Simulation summary

Cd2ClI5Mn [Cm, monoclinic], under uniaxial strain of +3% in the [100] direction; LDA; net magnetization 0.56 Bohr magnetons per atom
CsCl-type CoSi [Pm-3m], -1.5% biaxial strain in the (001) plane; rSCAN; net magnetization 0.42 Bohr magnetons per atom
Co4NbNi [F-43m, cubic]; GGA-PBEsol; net magnetization 0.62 Bohr magnetons per atom
cubic double perovskite MnO6Sr2W; HSE; net magnetization 0.50 Bohr magnetons per atom
kutnohorite C2CaMnO6; HSE; net magnetization 0.50 Bohr magnetons per atom
BaMnSb [P4/nmm]; HSEsol (remark: not the ground state); net magnetization 1.37 Bohr magnetons per atom
Cl6MnNaSc [P312, trigonal]; LDA; net magnetization 0.56 Bohr magnetons per atom
D019 Fe3Ga [P63/mmc], +1.6% uniaxial strain along [0001], other dimensions held; GGA-PBEsol; net magnetization 1.62 Bohr magnetons per atom
CoCu5 [C2/m, monoclinic]; r2SCAN+rVV10; net magnetization 0.31 Bohr magnetons per atom
MnNiRhSc [Pmmm, orthorhombic]; HSE; net magnetization 1.27 Bohr magnetons per atom
Cl3Cu [C2/m, monoclinic], under uniaxial strain of -1.2% in the [001] direction; PBEsol+D3(BJ); net magnetization 0.00 Bohr magnetons per atom
FeNi4Rh [Amm2, orthorhombic]; WC; net magnetization 1.03 Bohr magnetons per atom
HfI6V [C2/m, monoclinic], -0.75% equibiaxial strain in (0001); r2SCAN+D3(BJ); net magnetization 0.00 Bohr magnetons per atom
Mn2OSe [I-42d, tetragonal], same cell size and shape as Zn2OSe; LDA; net magnetization 2.31 Bohr magnetons per atom
VPd3 [Pm-3m], +1.6% biaxial strain in the (111) plane; GGA-PBEsol (remark: not the ground state); net magnetization 0.30 Bohr magnetons per atom
Mn2CoZn [P4mm]; HSE; net magnetization 2.67 Bohr magnetons per atom
MnGa2 [P6/mmm]; HSE; net magnetization 0.00 Bohr magnetons per atom
B2 MnPd, -1.2% equibiaxial strain in (001); rev-vdW-DF2 (remark: not the ground state); net magnetization 2.21 Bohr magnetons per atom
Cr3S6V [R-3, rhombohedral]; LDA (remark: not the ground state); net magnetization 1.04 Bohr magnetons per atom [measured: V0.25Cr0.75S1.5 (alloy, R-3): saturation moment per atom 0.092 μB (5 K, SQUID)]
Co2B (dicobalt boride) [I4/mcm, tetragonal]; WC; net magnetization 0.64 Bohr magnetons per atom [measured: saturation moment per atom 0.507 μB (Al2Cu type, bulk magnetic measurements)]
full-Heusler AlCo2Mn; PBEsol+SOC; net magnetization 1.00 Bohr magnetons per atom [measured: saturation moment per atom 1.018 μB]
AgAsCuO4 [I-4, tetragonal]; PBEsol+SOC; net magnetization 0.14 Bohr magnetons per atom
GdTaO4 (gadolinium orthotantalate) [P2/c, monoclinic], under +1.5% shear between [010] and [100]; HSE; net magnetization 1.17 Bohr magnetons per atom [measured: unstrained GdTaO4 (C2/c): saturation moment per atom 1.147 μB (powder, saturating magnetisation at 2 K and 9 T)]
AlBiCu2O6 [R3, rhombohedral]; r²SCAN; net magnetization 0.20 Bohr magnetons per atom
FeLiO6SnZr [R3, rhombohedral]; GGA-PBEsol (remark: not the ground state); net magnetization 0.50 Bohr magnetons per atom
CrMn2Ru [Fm-3m, cubic]; PBEsol+SOC (remark: doubtful); net magnetization 1.03 Bohr magnetons per atom
IrNa2Ni [R3m, rhombohedral]; r2SCAN+rVV10; net magnetization 0.33 Bohr magnetons per atom
FeB (iron monoboride) [Cmcm, orthorhombic]; r²SCAN; net magnetization 0.96 Bohr magnetons per atom [measured: FeB (beta-FeB type, Pnma): saturation moment per atom 0.55 μB (4 K, magnetometry)]
BaLaO5V2 [P4/mmm, tetragonal]; WC; net magnetization 0.38 Bohr magnetons per atom
LaMn2AlGaC [P4mm]; GGA-PBEsol; net magnetization 0.24 Bohr magnetons per atom
Co2GaGe [Fm-3m, cubic], +3% equibiaxial strain in (001); HSE; net magnetization 0.47 Bohr magnetons per atom
Mn2Pt3Cu [P4/mmm]; GGA-PBEsol; net magnetization 0.00 Bohr magnetons per atom